DFT results

| Compound | Space group | System | lab value | Functional | Remark | Result |
|---|---|---|---|---|---|---|
| Li₁₆Nb₂N₈O | #148 | - | - | HSE06 hybrid DFT | - | calculated widest gap near the Fermi level 4.499 eV; calculated gap between filled and empty levels 4.499 eV |
| ScGe₂NbO₈ | #82 | neutral Nb on the Ge site (Nb_Ge) (site 1 of 2), 24-site supercell | - | r²SCANh | - | calculated widest gap near the Fermi level 3.212 eV; calculated gap between filled and empty levels 0.000 eV; net spin moment of the cell 1 μB; largest spin moment on one atom 0.445 μB |
| β-Si3N4 | P63/m | neutral H interstitial, 28-atom cell | undoped Si3N4 (amorphous): band gap = 5.0 eV (298 K) | GFN1-xTB (tight binding) | doubtful | calculated widest gap near the Fermi level 2.572 eV |
| SnC | #186 | - | - | DFT (PBEsol) | - | calculated widest gap near the Fermi level 0.889 eV; calculated gap between filled and empty levels 0.889 eV |
| Ge₃Si₂ | #1 | - | Si0.4Ge0.6 (alloy, amorphous): optical gap = 1.41 eV (film, hydrogenated alloy) | DFT (PBEsol) | - | calculated widest gap near the Fermi level 0.413 eV; calculated gap between filled and empty levels 0.413 eV |
| In₂PAs | #156 | neutral As on the P site (As_P), 36-site supercell | - | PBE+D3(BJ) | - | calculated widest gap near the Fermi level 0.224 eV; calculated gap between filled and empty levels 0.224 eV |
| Sb4SeSTe4 | P1 | Bi substituting for Te (site 1 of 4), 1 in 12 | - | r2SCAN meta-GGA | - | calculated widest gap near the Fermi level 0.408 eV; calculated gap between filled and empty levels 0.000 eV |
| Mg₃ZnO₄ | #221 | substitutional Bi impurity at the Mg site (Bi_Mg), 8.33% Bi substitution | - | vdW-DF-C09 | - | calculated widest gap near the Fermi level 2.140 eV; calculated gap between filled and empty levels 0.000 eV |
| Ge5SiN8 | R-3m | - | - | DFT (PBEsol) | - | calculated widest gap near the Fermi level 2.120 eV; calculated gap between filled and empty levels 2.120 eV |
| 3R-CuRhO₂ | - | substitutional Pd impurity at the Rh site (Pd_Rh), 25% Pd substitution | undoped CuRhO2 (3-layer polytype, R-3m): band gap = 1.9 eV (powder, absorption edge in diffuse reflectance) | r2SCAN meta-GGA | - | calculated widest gap near the Fermi level 0.201 eV; calculated gap between filled and empty levels 0.000 eV |
| Ga3BAs4 | P-43m | - | - | RPBE | - | calculated widest gap near the Fermi level 0.575 eV; calculated gap between filled and empty levels 0.575 eV |
| ZnSiO₃ | #72 | - | - | HSE06 hybrid DFT | - | calculated widest gap near the Fermi level 5.358 eV; calculated gap between filled and empty levels 5.358 eV |
| ZrOSe | #129 | neutral Zr monovacancy (V_Zr), 24-site supercell | - | mBJ | - | calculated widest gap near the Fermi level 1.616 eV; calculated gap between filled and empty levels 0.000 eV |
| Cd₂Zn₄Se₃Te₃ | #156 | - | - | HSE06@PBE | - | calculated widest gap near the Fermi level 1.323 eV; calculated gap between filled and empty levels 1.323 eV |
| CdZnGe₂O₆ | #146 | neutral Cd on the Zn site (Cd_Zn), 40-site supercell | - | DFT (PBE) | - | calculated widest gap near the Fermi level 1.726 eV; calculated gap between filled and empty levels 1.726 eV |
| PtPdSe₂S₂ | #2 | neutral S monovacancy (V_S) (next to 2 Pt and 1 S), 24-site supercell | - | HSE06@PBE | - | calculated widest gap near the Fermi level 0.613 eV; calculated gap between filled and empty levels 0.613 eV |